DFT results

Bi2AlS2Br5 in P-1
functional: r2SCAN+D4
volume: 32.5 Å³ per atom

MnS3 in P-1
functional: PBE
ΔHf: -0.34 eV atom⁻¹

hocartite (SnFeAg2S4)
functional: PBE
volume: 23.2 Å³ per atom
lab value: volume = 22.57 Å³/atom (diffraction)

Fe2CaF6 in P-31m
functional: PBEsol+U+V
fraction of d character at the top of the valence band in PBEsol+U+V: 87 %
mean linear-response U: 6.24 eV
mean linear-response V (metal–ligand): 1.04 eV